ZrGeO4 [I41/a], (001) surface, 10.5 Å film by HSE06@PBE → ionisation energy 8.76 eV
P-AuBr, 2D sheet, 5 monolayers by LDA → ionisation energy 5.52 eV
m-ZrO2(0 0 1) surface, 8.0 Å thick layer by rSCAN → ionisation energy 7.51 eV
AlN [F-43m], (110) surface, 9.3 Å film by PBEsol+D3(BJ) → ionisation energy 5.74 eV; vs experimental value: AlN (P63mc): ionisation energy 9.5 eV (air-exposed epitaxial film, unchanged after sputter and anneal, synchrotron ARUPS)
Cd2STe [R3m], (11-20) surface, 4.4 Å film by PBE0@PBE → ionisation energy 6.62 eV
InGaAs2 [Pmn21], (100) surface, 12.4 Å film by r²SCAN → ionisation energy 5.22 eV
BN, neutral N on the B site (N_{B}) in a sheet, 32-site supercell by SCAN → ionisation energy 4.70 eV
MoTe4Br [P-1], sheet, 1 layer by vdW-DF-cx → ionisation energy 5.23 eV
epsilon-GaSe, 2D sheet, 2 monolayers by PBE+D3(BJ) → ionisation energy 5.43 eV; vs experimental value: GaSe (P-6m2): ionisation energy 5.4 eV (ultraviolet photoemission in ultrahigh vacuum)
ordered Cd0.5Zn0.5Te(11-20) surface [P3m1, #156], 8.8 Å thick layer by r2SCAN+D3(BJ) → ionisation energy 5.64 eV
zincblende BP(1 1 0) surface [F-43m, #216], 6.4 Å thick layer by r2SCAN+D4 → ionisation energy 5.97 eV
WS2 [P63/mmc, #194], 2D sheet, layer number N = 1 by HSE06 → ionisation energy 6.07 eV; vs experimental value: WS2 (R3m): ionisation energy 5.74 eV (film, 1 layer)